With LDA, we obtain for Ga2TeSe (R3m) a mean atomic volume of 26 Å³/atom.
With HSE06@PBE, we obtain for GeSi2N4 (Pm, No. 6) a computed energy gap of 5.2 eV.
With LDA, we obtain for TiVCo2Si2 (Pmn2_1, No. 31) ((001) in-plane biaxial strain of +1.5%, no out-of-plane cell relaxation) a mean density of states in a window of roughly ±0.4 eV centred on EF of 0.855 states/eV per atom.
Calculations on Ga3Al2InN3P3 (P31m, No. 157) (biaxial ε∥ = -1.5%, (11-20) plane) with PBE yield a mean atomic volume of 16 Å³/atom.
With PBE, we obtain for TiMo (R-3m, No. 166) (under 6 GPa) a mean atomic volume of 16 Å³/atom.
With PBE+D3(BJ), we obtain for MoVS3Se (P3m1) (+1.5% uniaxial strain along [1-100], other dimensions held) a net magnetization of 0.1 μB/atom.
Calculations on anatase-type ZrO2 (biaxial ε∥ = +3%, (001) plane) with GW (G₀W₀@PBE) yield a computed smallest valence-to-conduction band gap at the same k-point of 5.546 eV. As measured, unstrained ZrO2 (monoclinic, P21/c) has a smallest direct gap of 5.3 eV (electron energy loss spectroscopy).
With r²SCAN+rVV10, we obtain for Al2B2N3As (P3m1, No. 156) a mean density of states in a window of roughly ±0.2 eV centred on EF of 0.075 states/eV per atom.
With PBE0, we obtain for Sr4IBr7 (Cm, No. 8) a computed energy gap of 5.8 eV.
With PBE+U, we obtain for RbGdCdSe3 (Cmcm, No. 63) a net magnetization of 0.0 μB/atom.
Calculations on MgSb2O6 (P42/mnm) (+3% biaxial strain in the (001) plane, other dimensions held) with PBE (remark: doubtful) yield a static dielectric constant κ of 13.
With r²SCAN, we obtain for HfWTi2O8 (Cmmm, No. 65) (under uniaxial strain of -2% in the [100] direction) a mean density of states in a window of roughly ±0.4 eV centred on EF of 0.310 states/eV per atom, a spin polarisation in the vicinity of the Fermi level of 71.92 %, a largest atomic spin magnetic moment of 0.570 μ_B, a strain energy of 6.828 meV/atom and a longitudinal stress in uniaxial tension (+) or compression (−) of -9.970 GPa.
With PET-MAD-S 1.6 (machine-learned potential), we obtain for InSb3Se6 (R3m, No. 160) (remark: doubtful: it includes the strain energy of another functional's geometry) a formation enthalpy of -0.4 eV atom⁻¹.
Calculations on Pd4Au3Ag2Sn3 (P-3m1) (+2.4% biaxial strain in the (11-20) plane) with r²SCAN yield a lattice strain Δd/d0 of the (11-20) planes of -2.857 %.
With PBE, we obtain for half-Heusler AuMnSb (remark: not the ground state) a density of 9.263 g/cm³, an avg. NN distance rNN of 2.792 Å, a cell parameter a of 6.447 Å and a mean distance between the antimony site and the 4 closest atoms of 2.792 Å. In experiments on AuMnSb (F-43m), a = 6.374 Å (diffraction).
With PBE, we obtain for Ag5PdSn2 (Pmm2) a formation enthalpy of -0.1 eV atom⁻¹.
Calculations on BaSrLaRuO6 (R3, No. 146) (biaxial ε∥ = -4.5%, (0001) plane) with PBE yield a net magnetization of 0.3 μB/atom.
With PBEsol, we obtain for Mg2CdZn3O6 (Cm, No. 8) (biaxial ε∥ = +0.5%, (001) plane) a computed smallest valence-to-conduction band gap at the same k-point of 0.880 eV.
With PBE, we obtain for LuTaO4 (P2/c) (-0.75% uniaxial strain along [100]) (remark: doubtful) a mh* (harmonic average over directions) of 2.157 m_e.
Calculations on ZnSc2TiO6 (R3, No. 146) with RPBE yield an electron effective mass of 2.04 m_e.
Calculations on CaO2 (I4/mmm, No. 139) with PBEsol yield an electron effective mass of 1.37 m_e.
With PBEsol, we obtain for Sr4RuIrO8 (C2/m, No. 12) a mean density of states in a window of roughly ±0.4 eV centred on EF of 0.433 states/eV per atom and a spin polarisation in the vicinity of the Fermi level of -3.90 %.
With PBE+U, we obtain for Na2Li2VO4 (Cmcm, No. 63) a formation enthalpy of -2.1 eV atom⁻¹.
With vdW-DF-C09, we obtain for CsRbH2 (P4/mmm, No. 123) a formation enthalpy of -0.4 eV atom⁻¹.
With EAM (force field), we obtain for WMo5 (P2/m, No. 10) (under uniaxial strain of -0.5% in the [100] direction) a strain energy of 0.393 meV/atom and a longitudinal stress in uniaxial tension (+) or compression (−) of -1.615 GPa.
With vdW-DF2, we obtain for rhombohedral Sb2Se3 a mean atomic volume of 32 Å³/atom. As measured, Sb2Se3 (Pnma) has a volume of 26.92 Å³/atom (diffraction).
With PBE, we obtain for AgCuAs2S2 (Pmn21) (-0.5% biaxial strain in the (001) plane) a mean atomic volume of 22 Å³/atom.
With HSE06@PBE, we obtain for MoSSe (P3m1, No. 156) (biaxial ε∥ = +0.5%, (0001) plane) a computed smallest valence-to-conduction band gap at the same k-point of 1.118 eV.
With PBE+D3(BJ), we obtain for WSSe (Cm, No. 8) a minimum first-shell distance around S of 2.404 Å and a d_max from S to its first coordination shell of 2.415 Å.
Calculations on Na3SrYSe4 (P-43m, No. 215) (lattice fixed to that of Na3CaYSe4) with LDA yield a computed energy gap of 2.3 eV.
With PBE, we obtain for Cu2ScGaO4 (P-3m1, No. 164) (remark: without LO-TO splitting) a top zone-centre optical mode of 713 cm-1.
With PBEsol, we obtain for 1T-FeCl2 (starting from the C2/m structure) (remark: doubtful: it includes the strain energy of another functional's geometry) a formation enthalpy of -0.8 eV atom⁻¹. In the lab, FeCl2 (R-3m) shows a formation enthalpy of -342 kJ/mol (298 K).